At the DFT-r2SCAN level, VSiC2 (#186) (in the unit cell of ZrSiC2) shows a mean density of states in a window of roughly ±0.2 eV centred on EF of 0.608 states/eV per atom. According to revPBE, CdSn3O4 (cadmium tin oxide) (#221) has a calculated energy gap of 0.0 eV. At the MS2 level, GeSnSe4 (#74) (remark: doubtful: it includes the strain energy of another functional's geometry) shows a formation energy per atom of -0.3 eV atom⁻¹. At the DFT (LDA) level, indium fluoride (#221) (-1.2% (001) biaxial strain) shows a calculated energy gap of 3.8 eV. In experiments on unstrained InF3 (R-3c), the band gap is 8.2 eV. According to DFT-PBEsol, InAlGa2S6 (indium aluminum gallium sulfide) (#8) (remark: doubtful) has a hole eff. mass (directional harmonic avg.) of 1.499 m0. At the DFT-PBE level, CsGeI2Br (#47) (+1% uniaxial strain parallel to [100]) shows a maximum first-shell bond length around bromine of 2.762 Å and a mean strain normal to the load axis of -0.170 %. According to MACE-MPA-0 (machine-learned potential), CdMn3Se4 (cadmium manganese selenide) (#156) (+2.4% (0001) biaxial strain) has a total energy per atom referenced to zero strain of 6.751 meV atom⁻¹ and an average in-plane stress (tensile positive) of 1.615 GPa. At the MS2 level, KLiNb2O6 (potassium lithium niobium oxide) (#155) shows a calculated energy gap of 2.1 eV. At the optB88-vdW level, mercury sulfide (#152) shows a mean density of states in a window of roughly ±0.2 eV centred on EF of 0.390 states/eV per atom. At the DFT-PBEsol level, Ni3Pt3GeSi2 (#119) (+0.75% (001) biaxial strain) shows a lattice constant a of 3.805 Å, a c-axis length of 17.75 Å, a mass per unit volume of 11.51 g/cm^3, a mean distance to the closest neighbouring atom of 2.380 Å, a shortest center-to-vertex distance in the Si coordination polyhedron of 2.353 Å and a maximum first-shell bond length around silicon of 2.390 Å. According to DFT-PBE, B2 RuTi (#221) has a formation energy per atom of -0.7 eV atom⁻¹. When it is measured, the formation enthalpy is -154 kJ/mol (calorimetry). According to DFT-PBEsol, rock-salt lithium hydride has a calculated smallest valence-to-conduction band gap at the same k-point of 2.724 eV.